MACE-MPA-0+D3(BJ) (machine-learned potential) gives Ba2SeI2 [Ibam] (remark: without LO-TO splitting) a top zone-centre optical mode of 170 1/cm. DFT (PBE) gives MoB2 (molybdenum diboride) [P6_3/mmc] a density of states N(E) averaged over approximately E_F ± 0.4 eV of 0.295 states/eV per atom. PET-MAD-S 1.6 (machine-learned potential) predicts that MoTaN [P4/nmm] (+0.8% uniaxial strain along [100]) has a volume per atom of 12.4 Å³ per atom. In the lab, unstrained MoTaN (P4/nmm) shows a volume of 12.34 Å³/atom (diffraction). PET-MAD-S 1.6 (machine-learned potential) predicts that Hf4Si3Ge [P2/m] has a bulk modulus K of 118 GPa. PET-OMat-S (machine-learned potential) gives Zn2CdMgTe4 [Cm] (+1.5% biaxial strain in the (001) plane) a volume per atom of 32.9 Å³ per atom. TPSS gives WNbTa4CN5 [Pm] (+2.25% uniaxial strain along [010]) a density of states N(E) averaged over approximately E_F ± 0.4 eV of 0.153 states/eV per atom. GW (G0W0 from PBE) predicts that Ca2NH (calcium nitride hydride) [P-3m1] (-1% uniaxial strain along [0001]) has a calculated VBM–CBM gap of 2.42 eV. PBE+D3(BJ) gives HgCdCl4 [P-4m2] (remark: doubtful) a c-axis length of 8.142 Å. PW91 gives PtNi6 [C2/m] (spins ferromagnetic) a density of states N(E) averaged over approximately E_F ± 0.4 eV of 1.486 states/eV per atom, a spin polarization near E_F of -59.39 % and a maximum site-projected spin moment of 0.693 Bohr magnetons. DFT (PBEsol) predicts that Sr2TiSnO6 [Amm2] (on the lattice of Ba2TiSnO6) has an average nearest-neighbor distance ⟨d_NN⟩ of 2.091 Å and a mean bond length between the Sr site and its 12 nearest neighbours of 2.883 Å. DFT (PBE) gives GaFe6As [P-6m2] (spins ferromagnetic) a cell parameter a of 5.155 Å, a c-axis length of 4.226 Å, a D_calc of 8.190 g cm⁻³ and an average nearest-neighbor distance ⟨d_NN⟩ of 2.514 Å. DFT (PBE) predicts that H2NbBiO6 [R-3] has a calculated direct gap E_g,dir of 1.219 eV. r2SCAN+D3(BJ) gives demicheleite-(Cl) (bismuth sulfochloride) [Pnma] (-1% biaxial strain in the (001) plane) an effective mass of electrons of 0.61 m_e. optB86b-vdW gives MoTi2CN2 [Imm2] (on the lattice of Ti2HfCN2) a density of states N(E) averaged over approximately E_F ± 0.2 eV of 0.448 states/eV per atom. DFT-LDA predicts that Zr3Si5C8 [P3m1] has a direction-averaged hole mass m_h (harmonic mean) of 0.342 m_e. DFT (r2SCAN) gives SiO2 [P6222] (+2% uniaxial strain along [0001], other dimensions held) an effective mass of electrons of 0.52 m_e. When SiO2 (amorphous) is measured, the electron mass is 0.5 m_e (film, tunnelling effective mass, thermally grown thin oxide, Fowler-Nordheim tunnelling).